Simulation summary

When MgCdS2 [I41/amd] is calculated with N12-SX, the cell volume per atom is 18.8 Å³/atom.

We ran RS-DDH on alpha-LiIO3 and found that its calculated band-gap energy is 6.07 eV. Experimentally, it has a band gap of 4.0 eV (room-temperature experimental gap).